Computed values

tetragonal NbMn$_2$ (I4/mmm, No. 139), NM calculation
functional: r2SCAN+rVV10
formation energy: 0.36 eV atom⁻¹
experiment: NbMn2 (P63/mmc): formation enthalpy = -45.2 kJ/mol (at 298 K, by drop calorimetry)

monoclinic Li$_2$MgAs$_2$ (Cm, No. 8)
functional: r2SCAN+rVV10
density: 3.46 g/cc
energy relative to competing phases: 83 meV/atom
atomisation energy per atom: 2.91 eV atom⁻¹
DOS(E$_F$): 0.11 per eV per atom

NiPd3Se (P21), u: 6.5, double counting: fixed, bands: pbesol, kelvin: 600
functional: PBEsol+DMFT at 600 K with U = 6.5 eV and a fixed double counting, paramagnetic
band gap of the paramagnetic state from DMFT: 0.0 eV
mass renormalisation factor within DMFT: 1.58
DMFT-calculated electronic heat capacity coefficient per f.u.: 11.6 mJ/(mol K²)
largest dynamically screened local magnetic moment along a single axis in the paramagnetic phase (DMFT): 0.32 μB
largest single-axis instantaneous local moment from dynamical mean-field theory: 1.03 μB

monoclinic AuGeN (P2$_1$/m, No. 11)
functional: the learned potential PET-MAD, at its own relaxed structure and not DFT's
volume V after geometry optimisation with a machine-learned force field: 14.85 Å³ per atom
E$_f$ (MLIP energies, MLIP-relaxed geometries): -0.023 eV atom⁻¹
ML-potential decomposition energy (negative if stable, all structures relaxed with the same potential): 69 meV/atom

rhombohedral In$_3$SnO$_6$ (R$\bar{3}$, No. 148)
functional: r²SCAN
cell volume per atom: 13.5 Å³ per atom

trigonal La$_5$GdTh$_8$Pu (P3m1, No. 156)
functional: r²SCAN
cell volume per atom: 33.5 Å³ per atom

orthorhombic Ca$_3$AsN
functional: HSE
calculated direct band gap: 1.70 eV
calculated energy gap including spin-orbit interaction: 1.66 eV

Na7TaMo4Tc3O24 (P1)
functional: r2SCAN+U
magnetisation μ₀M with spins free to rotate: 0.00 T
net magnetic moment per magnetic atom with unconstrained spin directions: 0.00 μB

rhombohedral ZrTi$_2$Mn$_3$ (01$\bar{1}$5) (R3m, No. 160)
functional: r²SCAN
surface energy: 1.89 J/m²

rhombohedral Sr$_7$Ga$_{20}$O$_{34}$Cl$_6$ (R$\bar{3}$, No. 148)
functional: r²SCAN
formation energy: -2.31 eV atom⁻¹

Ir2AsP3 (P21)
functional: r2SCAN+rVV10
remark: the crystal is unstable
energy released on O$_2$ uptake: 5.15 eV per molecule

tetragonal LaCr$_2$Th$_2$N$_6$ (110) (I4/mmm, No. 139)
functional: GGA-PBEsol
surface energy: 1.50 J/m²